1. S6Si2Sn (#5): MACE-MPA-0+D3(BJ) (machine-learned potential) V/N 23 Å³ per atom
2. MgO2Pb (#129): PBE V/N 15 Å³ per atom
3. TiCoAl2 (R3m): EAM (force field) (remark: doubtful: it relaxed to a cell whose proportions differ from the given one's by over 8%) V/N 16 Å³ per atom
4. CoRh (#187): PBEsol V/N 12 Å³ per atom
5. ordered Sn0.75Ge0.25O2 (#12), +3% equibiaxial strain in (001): PBEsol V/N 12 Å³ per atom
6. calcium iodide (#58), under uniaxial strain of +1.6% in the [010] direction: LDA V/N 38 Å³ per atom
7. HgPb2SnTe4 (#44): MACE-MPA-0 (machine-learned potential) V/N 33 Å³ per atom
8. F12PdPtRb4 (#166): PET-MAD-S 1.6 (machine-learned potential) V/N 17 Å³ per atom
9. orthorhombic magnesium silicon nitride: PBEsol V/N 11 Å³ per atom
10. antiperovskite Cr3GaN, -1.2% equibiaxial strain in (001): r2SCAN V/N 11 Å³ per atom
11. Pb6S5Se (P-6m2): PBEsol V/N 32 Å³ per atom
12. scandium aluminate (#160): rigid-ion Morse (force field) V/N 10 Å³ per atom; vs measured: ScAlO3 (Pnma): volume = 9.30 Å³/atom (diffraction)
13. CN2Ta2V (#156): PET-MAD-S 1.6 (machine-learned potential) V/N 10 Å³ per atom
14. antiperovskite BInSc3: PET-OMat-S (machine-learned potential) V/N 21 Å³ per atom; vs measured: volume = 18.96 Å³/atom (diffraction)
15. KS2Y (#166), under uniaxial strain of -1.5% in the [1-100] direction: PBE V/N 26 Å³ per atom; vs measured: unstrained KS2Y (R-3m): volume = 25.54 Å³/atom (293 K, diffraction)
16. NiPtRu2 (#156): r2SCAN V/N 13 Å³ per atom
17. Ga5AlSb6 (C222), -4.5% biaxial strain in the (001) plane: PET-MAD-S 1.6 (machine-learned potential) V/N 28 Å³ per atom
18. H2CoO2 (P-3m1), -1.6% biaxial strain in the (0001) plane: r²SCAN+rVV10 V/N 7 Å³ per atom
19. CdSe (Fm-3m): PBEsol V/N 22 Å³ per atom; vs measured: CdSe (P63mc): volume = 28.05 Å³/atom (diffraction)
20. cubic lead titanate (#221), relaxed from Pmmm: LDA+U V/N 12 Å³ per atom; vs measured: PbTiO3 (P4mm): volume = 12.68 Å³/atom (298 K, diffraction)
21. beta-cesium chloride: LDA V/N 39 Å³ per atom; vs measured: volume = 43.24 Å³/atom (diffraction)
22. NaAs (F-43m): PET-OMat-S (machine-learned potential) V/N 40 Å³ per atom
23. FeCo2PtAl8 (P4/mmm), at 4 GPa: PBEsol V/N 15 Å³ per atom
24. NaCl-type barium selenide, +1.5% equibiaxial strain in (001): PBE V/N 38 Å³ per atom; vs measured: unstrained BaSe (Fm-3m): volume = 35.94 Å³/atom (diffraction)